Simulation summary

r²SCAN+rVV10 predicts that orthorhombic HfSiTe4 (#36) has a gap slope with pressure of -82.2 meV/GPa, a calculated gap slope with log volume of 2.21 eV, a calculated least direct gap slope with log volume of 2.99 eV and a hydrostatic bulk modulus of 26.8 GPa. r²SCAN+rVV10 predicts that monoclinic C14H11BrO2S (#4) has a gap slope with pressure of -73.5 meV/GPa, a calculated gap slope with log volume of 0.95 eV, a calculated least direct gap slope with log volume of 0.75 eV and a hydrostatic bulk modulus of 12.9 GPa. r2SCAN predicts that cubic Mg3S4Zn (#215) has a gap slope with pressure of 69.1 meV/GPa, a calculated gap slope with log volume of -4.43 eV, a calculated least direct gap slope with log volume of -4.43 eV and a hydrostatic bulk modulus of 64.0 GPa. r2SCAN predicts that monoclinic F8GeSr2 (#12) has a gap slope with pressure of 44.2 meV/GPa, a calculated gap slope with log volume of -2.73 eV, a calculated least direct gap slope with log volume of -2.73 eV and a hydrostatic bulk modulus of 61.9 GPa. r²SCAN+U gives pseudobrookite cobalt dititanate a gap slope with pressure of -8.4 meV/GPa, a calculated gap slope with log volume of 1.57 eV, a calculated least direct gap slope with log volume of 1.28 eV, a log moment slope with log volume of 0.04 and a hydrostatic bulk modulus of 187 GPa. r2SCAN gives monoclinic K2C2O4·H2O (#15) a gap slope with pressure of -23.1 meV/GPa, a calculated gap slope with log volume of 0.59 eV, a calculated least direct gap slope with log volume of 0.67 eV and a hydrostatic bulk modulus of 25.5 GPa. r2SCAN gives sillenite-type bismuth silicon oxide a gap slope with pressure of 23.7 meV/GPa, a calculated gap slope with log volume of -1.27 eV, a calculated least direct gap slope with log volume of -1.53 eV and a hydrostatic bulk modulus of 53.7 GPa. As measured, it has a bulk modulus of 63 GPa (powder, synchrotron X-ray diffraction under pressure). r²SCAN+rVV10 gives monoclinic scandium(III) telluride (Sc2Te3) (#12) a gap slope with pressure of -91.8 meV/GPa, a calculated gap slope with log volume of 3.91 eV, a calculated least direct gap slope with log volume of 1.80 eV and a hydrostatic bulk modulus of 42.5 GPa. r2SCAN gives cubic BiIrZr (#216) a gap slope with pressure of 54.7 meV/GPa, a calculated gap slope with log volume of -7.99 eV, a calculated least direct gap slope with log volume of -7.99 eV and a hydrostatic bulk modulus of 146 GPa. r2SCAN predicts that hexagonal HScSe (#187) has a gap slope with pressure of -5.9 meV/GPa, a calculated gap slope with log volume of 0.58 eV, a calculated least direct gap slope with log volume of 0.58 eV and a hydrostatic bulk modulus of 98.6 GPa. r²SCAN+rVV10 predicts that (NH4)2PdCl6 (P21/c) has a gap slope with pressure of -107 meV/GPa, a calculated gap slope with log volume of 2.12 eV, a calculated least direct gap slope with log volume of 2.12 eV and a hydrostatic bulk modulus of 19.8 GPa. r2SCAN predicts that tetragonal O10Sr4Ti3 (#139) has a gap slope with pressure of 11.1 meV/GPa, a calculated gap slope with log volume of -1.81 eV, a calculated least direct gap slope with log volume of -1.35 eV and a hydrostatic bulk modulus of 163 GPa. r2SCAN gives monoclinic B2CdO5Sr (#15) a gap slope with pressure of 40.6 meV/GPa, a calculated gap slope with log volume of -3.76 eV, a calculated least direct gap slope with log volume of -3.40 eV and a hydrostatic bulk modulus of 92.7 GPa. r²SCAN+rVV10 gives C9H8AgN5O3S2 (P21) a gap slope with pressure of -31.1 meV/GPa, a calculated gap slope with log volume of 0.49 eV, a calculated least direct gap slope with log volume of 1.00 eV and a hydrostatic bulk modulus of 15.8 GPa. r²SCAN+rVV10 predicts that RbAuSe2 (P4/mbm) has a gap slope with pressure of -43.4 meV/GPa, a calculated gap slope with log volume of 1.07 eV, a calculated least direct gap slope with log volume of 0.32 eV and a hydrostatic bulk modulus of 24.5 GPa. r²SCAN+rVV10 predicts that monoclinic In2Li2SeTe3 (#5) has a gap slope with pressure of 67.7 meV/GPa, a calculated gap slope with log volume of -2.00 eV, a calculated least direct gap slope with log volume of -2.00 eV and a hydrostatic bulk modulus of 29.5 GPa.